* AgBi2 (space group I4/mcm, tetragonal): r2SCAN+rVV10 signed spin polarisation of the current (majority +, minority −) 0.0 %, root-mean-square band velocity at E_F 8.17 10⁵ m/s, smallest principal plasma frequency 4.78 eV, resistivity–MFP product 17.8 10⁻¹⁶ Ω m², ρλ figure of merit along the optimum axis 17.5 10⁻¹⁶ Ω m², ρλ along the worst axis 18.4 10⁻¹⁶ Ω m²
* LuHf2Rh2Sb3 (space group Imm2, orthorhombic): DFT-r2SCAN K_0 115 GPa
* ZrSeS (space group F-43m, cubic): DFT-r2SCAN mass density 4.42 g/cc, cohesive energy 5.40 eV per atom
* PbIn2Zr2S4 (space group P-3m1, trigonal): DFT-PBEsol mass density 5.78 g/cc, DOS at E_F 0.46 per eV per atom
* AsOCl (space group P21): DFT-r2SCAN total magnetic moment per atom 0.00 μB/atom
* Li3NbO4 (space group Cmcm, orthorhombic): DFT-r2SCAN ε(0) 6.4 [measured: Li3NbO4 (phase not stated): static permittivity 15.8 (ceramic, at microwave frequency, sintered at 930 °C for 2 h)]
* SrIr2Si2 (space group I4/mmm, tetragonal): DFT-PBEsol electrical resistivity at 300 K 14.6 micro-ohm cm
* CsNaO (space group P21/c, monoclinic): DFT-r2SCAN atomic volume 23.2 Å³/atom
* CdSiP2 (space group Pca21, orthorhombic): an optimally tuned hybrid (PBE-based) optimally tuned α_SR 24.0 %, WF spread Ω for the orbital used to tune the hybrid 2.99 Å²
* KSrBi (space group P63/mmc): r2SCAN+rVV10 mass density 5.11 g/cc, energy relative to competing phases -52 meV/atom, cohesive energy 2.69 eV per atom
* alpha-CdP2: r2SCAN+rVV10 E_form -0.18 eV per atom
* La3PdPt2Sn3 (space group P-62m, hexagonal): DFT-r2SCAN atomic volume 24.0 Å³/atom
* KTlCl4 (space group I41/a, tetragonal): r2SCAN+rVV10 ε(0) 8.4
* Hg2Zn2(SO4)3 (space group Cc, monoclinic): r2SCAN+rVV10 total magnetic moment per atom 0.00 μB/atom
* LiGaAs2O7 (space group C2): DFT-HSE06 calculated E_gap 5.07 eV
* PdBr2 (space group Pnnm): HSE06+D3 atomic volume 25.9 Å³/atom [measured: PdBr2 (C2/c): volume 27.39 Å³/atom (diffraction)]